Calculated properties

Within B3LYP, a neutral Pd vacancy in Na2PdH4 in I4/mmm (28-atom cell) is found to have a calculated widest gap near the Fermi level of 3.160 eV and a calculated gap between filled and empty levels of 3.160 eV.

Within HSE06+D3(BJ), orthorhombic copper germanate (remark: not the ground state) is found to have a calculated widest gap near the Fermi level of 3.393 eV, a calculated gap between filled and empty levels of 3.393 eV and a largest spin moment on one atom of 0.751 μB. In the lab, it shows an optical gap of 3.5 eV (roughly, at an unstated temperature, from the absorption edge).

Within revM06, BeCdZn2S4 in R3m is found to have a calculated widest gap near the Fermi level of 4.405 eV and a calculated gap between filled and empty levels of 4.405 eV.

Sr_Ba in BaLa2O4 in Fd-3m (1 out of 4) was studied in GW (G₀W₀@r2SCAN), where its calculated widest gap near the Fermi level equals 4.835 eV and its calculated gap between filled and empty levels equals 4.835 eV.

A neutral Se vacancy (2-fold site) in Al2Se3 in I41md (30-atom cell) was studied in hybrid DFT (HSE06), where its calculated widest gap near the Fermi level equals 1.553 eV and its calculated gap between filled and empty levels equals 1.553 eV. In experiments on undoped Al2Se3 (wurtzite, P63mc), the band gap is 3.1 eV (298 K).

Sc6IrO12 in R-3 was studied in OFR2, where its calculated widest gap near the Fermi level equals 2.607 eV and its calculated gap between filled and empty levels equals 0.442 eV.

Within DD-RSH-CAM, Sr4GeS5 in I4 is found to have a calculated widest gap near the Fermi level of 3.654 eV and a calculated gap between filled and empty levels of 3.654 eV.

Cu_Zn in Mg2Cd2ZnS5 in Cm (1 out of 5) was studied in DFT (LDA), where its calculated widest gap near the Fermi level equals 1.614 eV and its calculated gap between filled and empty levels equals 0.000 eV.

Within r2SCANh, a neutral Al vacancy in ScIn2AlN4 in P3m1 (32-atom cell) (remark: doubtful) is found to have a calculated widest gap near the Fermi level of 0.799 eV.

Mg_Zn in LiNbO3-type zinc metastannate in R3c (1 out of 8) was studied in evGW0@r2SCAN, where its calculated widest gap near the Fermi level equals 3.509 eV and its calculated gap between filled and empty levels equals 3.509 eV. In experiments on undoped ZnSnO3 (R3c), the band gap is 3.4 eV.

Within hybrid DFT (HSE06), Al3As2Sb in P1 is found to have a calculated widest gap near the Fermi level of 1.647 eV and a calculated gap between filled and empty levels of 1.647 eV.

Hg_In (site 3 of 7) in In7P4As3 in Cm (doped with 7.14% mercury) was studied in DFT (r2SCAN), where its calculated widest gap near the Fermi level equals 0.480 eV and its calculated gap between filled and empty levels equals 0.000 eV.

Sn_As in Ga2AlAsSb2 in C222 (doped with 12.5% tin) was studied in hybrid DFT (HSE06), where its calculated widest gap near the Fermi level equals 0.850 eV and its calculated gap between filled and empty levels equals 0.000 eV.

Within hybrid DFT (HSE06), Al_Pb in PbGeI4 in C2/m (doped with 16.7% aluminum) is found to have a calculated widest gap near the Fermi level of 1.425 eV, a calculated gap between filled and empty levels of 0.805 eV, a net spin moment of the cell of 1 μB and a largest spin moment on one atom of 0.278 μB.

Within hybrid DFT (HSE06), H_i^0 in Rb2Ba3Cu2Sb2S10 in C2/m (38-atom supercell) is found to have a calculated widest gap near the Fermi level of 1.799 eV, a calculated gap between filled and empty levels of 0.346 eV, a net spin moment of the cell of 1 μB and a largest spin moment on one atom of 0.181 μB.

Within DFT (LDA), N_B^0 in TlBC4N4 (thallium tetracyanoborate) in C2/c (40-atom supercell) is found to have a calculated widest gap near the Fermi level of 2.424 eV and a calculated gap between filled and empty levels of 2.424 eV.